Simulation summary

Ga$_{2}$Al$_{3}$ in No. 12, In dopant on a Ga site, site fraction 1/12 by PBE -> a 9.446 Å, b-axis length 2.975 Å, unit-cell parameter c 7.230 Å, mean distance between the dopant and its 12 nearest neighbours 2.998 Å, relative change in volume per atom 1.887 %
Ge$_{2}$NCl in No. 31 by rev-vdW-DF2 -> a 3.362 Å, b-axis length 10.06 Å, unit-cell parameter c 4.210 Å, mass per unit volume 4.540 g/cm^3, average nearest-neighbour interatomic distance 2.151 Å, average interlayer distance d 10.06 Å
In2S3 in R-3c by LDA -> a 6.527 Å, unit-cell parameter c 17.47 Å [observed: a = 6.561, c = 17.57 Å (diffraction)]
anti-CdI2-type Ag$_{2}$F by PBEsol -> a 2.947 Å, unit-cell parameter c 5.740 Å [observed: a = 2.996 Å (anti-CdI2 type)]
SrZrNi$_{4}$P$_{4}$ in No. 12 by PBEsol -> a 10.08 Å, b-axis length 3.810 Å, unit-cell parameter c 7.677 Å
GeSnPCl in R3m by PBEsol -> a 3.916 Å, unit-cell parameter c 20.36 Å, mass per unit volume 4.750 g/cm^3, average nearest-neighbour interatomic distance 2.734 Å, closest atom–atom distance 2.579 Å
tetragonal PbTiO3 in P4mm, Bi substituting for Pb, 25% Bi by PBEsol -> a 3.906 Å, unit-cell parameter c 4.105 Å, mean distance between the dopant and its 8 nearest neighbours 2.552 Å, relative change in volume per atom -0.481 %
In3GaAs4 in R3m by r2SCAN -> a 4.245 Å, unit-cell parameter c 41.65 Å
MgZn$_{3}$O$_{4}$ in No. 221, N dopant on an O site (next to 2 Mg and 4 Zn), site fraction 1/16 by r2SCAN -> a 4.260 Å, mean distance between the dopant and its 6 nearest neighbours 2.095 Å, relative change in volume per atom 0.057 %
CoNiSi$_{4}$ in No. 166, Al dopant on a Si site (10-fold site), site fraction 1/16 by PBE -> a 3.816 Å, unit-cell parameter c 18.71 Å, mean distance between the dopant and its 10 nearest neighbours 2.557 Å, relative change in volume per atom 0.909 %
BiSi$_{15}$ in No. 1, distant pair by r2SCAN -> a 9.243 Å, b-axis length 9.220 Å, unit-cell parameter c 10.15 Å, minimum distance between the two bismuth atoms 4.076 Å
TiGeO4 in Cmmm by PBE -> a 6.478 Å, b-axis length 6.505 Å, unit-cell parameter c 2.920 Å
CoPdGe2 in Pmn21 by PBEsol -> a 3.402 Å, b-axis length 5.498 Å, unit-cell parameter c 6.099 Å, mass per unit volume 9.043 g/cm^3, average nearest-neighbour interatomic distance 2.381 Å, closest atom–atom distance 2.376 Å
Ag in Fm-3m by PBE -> a 4.146 Å, mass per unit volume 10.05 g/cm^3, average nearest-neighbour interatomic distance 2.932 Å, average distance from Ag to its 12 nearest neighbors 2.932 Å [observed: a = 4.086 Å (fcc), density = 10.49 g/cm³ (at STP)]
La$_{6}$In$_{2}$CO in No. 123 by PBE -> a 5.172 Å, unit-cell parameter c 10.35 Å
GaAlN$_{2}$ in No. 21, Ge dopant on an Al site, -0.5% equibiaxial strain in (110) ∥ cubic {100}, replacing 1 in every 8 by PBE -> a 4.458 Å, b-axis length 4.545 Å, unit-cell parameter c 4.440 Å, mean distance between the dopant and its 4 nearest neighbours 1.915 Å, relative change in volume per atom 0.950 %
SnGeSi$_{14}$ in No. 111 by PBE -> a 5.560 Å, unit-cell parameter c 11.09 Å
Fe$_{2}$CoNi$_{2}$ in No. 107, Al dopant on a Fe site (next to 8 Fe and 4 Ni), with 25% aluminum by PBEsol -> a 2.491 Å, unit-cell parameter c 17.48 Å, mean distance between the dopant and its 12 nearest neighbours 2.509 Å, relative change in volume per atom 1.630 %
Li$_{2}$AgPb in No. 216 by PBEsol -> a 6.628 Å, mass per unit volume 7.503 g/cm^3, average nearest-neighbour interatomic distance 2.870 Å, closest atom–atom distance 2.870 Å [observed: a = 6.678 Å (diffraction)]
LiCuZr4S8 in I-4m2 by PBE -> a 7.434 Å, unit-cell parameter c 10.51 Å
H-LaBO$_{3}$ by PBE -> a 4.189 Å, b-axis length 5.129 Å, unit-cell parameter c 6.429 Å, mass per unit volume 5.009 g/cm^3, average nearest-neighbour interatomic distance 1.587 Å, cell angle beta (conventional cell) 108.4 degrees [observed: a = 6.348, b = 5.084, c = 4.186 Å (diffraction, on the paper's own axes), density = 5.06 g/cm³ (high-temperature monoclinic, directly measured density)]
Mg$_{2}$Pb$_{4}$S$_{5}$Se in No. 156 by r2SCAN -> a 4.041 Å, unit-cell parameter c 20.35 Å
PbSi$_{2}$Ge$_{3}$ in No. 44, As dopant on a Ge site (next to 2 Pb and 2 Si), with 6.67% arsenic by PBEsol -> a 4.058 Å, b-axis length 12.24 Å, unit-cell parameter c 5.838 Å, mean distance between the dopant and its 4 nearest neighbours 2.581 Å, relative change in volume per atom 0.318 %
Si2GeN4 in P21/m by r2SCAN -> a 7.726 Å, b-axis length 2.961 Å, unit-cell parameter c 7.762 Å
MoSSe in No. 8, P dopant on a S site (site 4 of 4), site fraction 1/8 by PBE+D3(BJ) -> a 24.98 Å, b-axis length 3.225 Å, unit-cell parameter c 5.581 Å, mean distance between the dopant and its 3 nearest neighbours 2.413 Å, relative change in volume per atom -1.140 %
cubic spinel ZnGa$_{2}$O$_{4}$ by PBE -> a 8.450 Å [observed: a = 8.33 Å (spinel, X-ray diffraction)]
Mg2GeHfO6 in R3 by r2SCAN -> a 5.137 Å, unit-cell parameter c 13.81 Å
ReW$_{2}$O$_{9}$ in No. 164 by r2SCAN -> a 5.364 Å, unit-cell parameter c 6.571 Å, mass per unit volume 7.077 g/cm^3, average nearest-neighbour interatomic distance 1.885 Å, average distance from W to its 6 nearest neighbors 1.906 Å
Ni$_{2}$SiO$_{4}$ in No. 227, Sb dopant on a Si site, site fraction 1/4 by PBEsol -> a 8.166 Å, mean distance between the dopant and its 4 nearest neighbours 2.003 Å, relative change in volume per atom 5.475 %
BaIn$_{2}$Al$_{2}$ in No. 44 by PBEsol -> a 4.736 Å, b-axis length 4.745 Å, unit-cell parameter c 11.57 Å
Ga5P4As in Imm2 by PBE -> a 3.928 Å, b-axis length 19.63 Å, unit-cell parameter c 5.547 Å, mass per unit volume 4.250 g/cm^3, average nearest-neighbour interatomic distance 2.391 Å, closest atom–atom distance 2.381 Å
TiHfCN in P4/mmm, Mn substituting for Ti, 1 in 8 by PBE (remark: doubtful) -> a 3.125 Å, unit-cell parameter c 4.493 Å, mean distance between the dopant and its 6 nearest neighbours 2.227 Å, relative change in volume per atom -0.827 %